Task: estimate the SevenNet-l3i5 (machine-learned potential) result for Lu₂TiAlO₆ (space group Fm-3m).
Answer: lowest optical phonon frequency at Γ (imaginary shown as negative) -322.7 1/cm

As measured, unstrained PdCu3 (Pm-3m) has a volume of 12.56 Å³/atom (diffraction).
Task: estimate the PET-OMAD-S (machine-learned potential) result for L12 PdCu3 (space group Pm-3m) (-1% biaxial strain in the (111) plane).
Answer: volume 12.1 Å³ per atom

Task: estimate the WC result for HfZr₄Ti₃Si₈ (space group Pm) (remark: doubtful: it includes the strain energy of another functional's geometry).
Answer: formation energy -0.92 eV/atom

Q: What does DFT (PBEsol) give for HgGeO₃ (space group R32) (at 6 GPa)?
A: The lattice parameter a is 5.454 Å, the unit-cell edge length c is 13.23 Å, the D_calc is 9.391 g cm⁻³, the average nearest-neighbour interatomic distance is 1.971 Å, the shortest center-to-vertex distance in the Hg coordination polyhedron is 2.171 Å and the longest Hg–X distance (X = first-shell neighbor) is 2.171 Å.

Experiment gives SnTe (Fm-3m) a longitudinal speed of sound of 3250 m/s (ultrasonic pulse echo), a transverse speed of sound of 1838 m/s and a Debye temperature of 130 K (approximate).
Q: What does DFT (PBEsol) give for rock-salt stannous telluride (space group Fm-3m)?
A: The longitudinal sound velocity v_l (polycrystalline) is 3.658 km/s, the speed of sound (shear waves, polycrystal) is 2.155 km/s and the θ_D^el is 226.0 K.

Q: What does r2SCAN+D3(BJ) give for AsI3 (space group R-3) (remark: doubtful)?
A: The average nearest-neighbour interatomic distance is 2.669 Å.

Q: What does rVV10 give for CrSe2 (space group P-3m1) (+2% uniaxial strain along [11-20])?
A: The volume is 21.0 Å³ per atom.

Task: estimate the WC result for Co₂CO (space group P-6m2) (constrained to the Cr₂CO lattice).
Answer: near-Fermi-level density of states (DOS, window half-width ≈ 0.2 eV) 0.962 states/eV per atom, mean Fermi velocity ⟨v_F⟩ 1.750 10⁵ m/s, spin polarization around the Fermi energy -83.35 % and largest on-site spin moment 0.988 μ_B

Q: What does SevenNet-l3i5 (machine-learned potential) give for Mg₁₀GaAs (space group Amm2) (remark: doubtful: it relaxed to a cell whose proportions differ from the given one's by over 8%)?
A: The lowest optical phonon frequency at Γ (imaginary shown as negative) is 31.91 1/cm.

Task: estimate the r2SCAN+rVV10 result for ordered Sn₀.₃Ge₀.₄Si₀.₃ (space group R3m) (applied [1-100]–[0001] shear of +1.8%).
Answer: computed energy band gap 0.00 eV

Task: estimate the DFT (PBE) result for Pd₅Hg (space group P3m1) ((11-20) biaxial strain, ε_∥ = +1%, ε_⊥ = 0).
Answer: average nearest-neighbour interatomic distance 2.812 Å, shortest center-to-vertex distance in the Hg coordination polyhedron 2.880 Å and longest Hg–X distance (X = first-shell neighbor) 2.918 Å

Task: estimate the DFT (PBE) result for hexagonal close-packed elemental magnesium (at 1.5 GPa) (remark: doubtful).
Answer: mean Fermi velocity ⟨v_F⟩ 9.176 10⁵ m/s

Measurements on SiO2 (amorphous) find an electron mass of 0.5 m_e (film, tunnelling effective mass, thermally grown thin oxide, Fowler-Nordheim tunnelling).
Task: estimate the DFT (PBEsol) result for SiO2 (space group C2/c) (-1.5% uniaxial strain along [010]).
Answer: conduction-band effective mass 0.54 m_e

Q: What does PET-MAD-S 1.6 (machine-learned potential) give for hcp elemental tantalum (remark: without LO-TO splitting)?
A: The highest Γ-point phonon frequency is 174 1/cm.

Q: What does DFT (PBEsol) give for ordered Si₀.₅Ge₂.₅N₄ (space group Pm) (+1.6% biaxial strain parallel to (001))?
A: The conduction-band effective mass is 0.28 m_e.

Measurements on Pb0.5Sr0.5TiO3 (alloy) find an optical gap of 3.55 eV (film).
Q: What does hybrid DFT (HSE06) give for SrPbTi2O6 (space group I4mm)?
A: The computed energy band gap is 3.21 eV.

Task: estimate the PET-MAD-S 1.6 (machine-learned potential) result for ordered PbSi₀.₅Ge₁.₅ (space group P3m1).
Answer: K_0 51 GPa

Task: estimate the DFT (LDA) result for BiVS₄ (space group P-6m2).
Answer: near-Fermi-level density of states (DOS, window half-width ≈ 0.2 eV) 0.836 states/eV per atom and largest on-site spin moment 0.000 μ_B

Task: estimate the DFT (PBE) result for PbSiCSn (space group P3m1).
Answer: volume 22.7 Å³ per atom

Q: What does DFT (PBE) give for TiNiAl₂ (space group Fm-3m) (at 4.5 GPa) (remark: doubtful)?
A: The net spin moment is 0.00 μB/atom.

Task: estimate the DFT (r2SCAN) result for RhCo (space group P-6m2) (remark: doubtful: it includes the strain energy of another functional's geometry).
Answer: ΔE relative to the P63/mmc configuration 21.65 meV/atom

Q: What does DFT (PBEsol) give for ZnAl (space group Fd-3m)?
A: The D_calc is 4.817 g cm⁻³, the lattice parameter a is 6.339 Å and the average distance from the Zn site to its 8 nearest neighbors is 2.745 Å.

Task: estimate the DFT (PBE) result for Pd4VSi (space group Pmmn) (remark: not the ground state).
Answer: near-Fermi-level density of states (DOS, window half-width ≈ 0.4 eV) 0.885 states/eV per atom, spin polarization around the Fermi energy 43.67 % and largest on-site spin moment 1.349 μ_B

Q: What does PW91 give for CaF2-type nickel disilicide?
A: The K_0 is 143 GPa.

Task: estimate the DFT (PBE) result for BaPbTi₂O₆ (space group P4/mmm).
Answer: volume 12.8 Å³ per atom

Task: estimate the MACE-MPA-0 (machine-learned potential) result for ordered VS₁.₅Se₀.₅ (space group P3m1) (remark: doubtful: it includes the strain energy of another functional's geometry).
Answer: formation energy -0.79 eV/atom

Q: What does MACE-MPA-0 (machine-learned potential) give for CaMn₂PAs (space group P3m1)?
A: The lowest optical phonon frequency at Γ (imaginary shown as negative) is 116.9 1/cm.

Q: What does DFT (r2SCAN) give for CuSiO₃ (copper(II) metasilicate) (space group Pmn2₁) (at 2 GPa) (remark: doubtful)?
A: The b is 4.319 Å.

Q: What does DFT (PBEsol) give for Ta₂NbMoCo₈ (space group P3m1)?
A: The near-Fermi-level density of states (DOS, window half-width ≈ 0.4 eV) is 1.502 states/eV per atom, the spin polarization around the Fermi energy is -10.50 % and the largest on-site spin moment is 1.028 μ_B.

Q: What does PET-OMAD-S (machine-learned potential) give for InAlN2 (space group Cm) (-1.2% biaxial strain in the (100) plane)?
A: The E_strain is 3.809 meV/atom and the avg. in-plane stress (+ = tension) is -4.014 GPa.

Task: estimate the PET-OMat-S (machine-learned potential) result for InLiTe (space group Pnma).
Answer: lowest optical phonon frequency at Γ (imaginary shown as negative) 30.55 1/cm

Task: estimate the rev-vdW-DF2 result for SnSi4C2Ge3 (space group R3m).
Answer: near-Fermi-level density of states (DOS, window half-width ≈ 0.2 eV) 0.254 states/eV per atom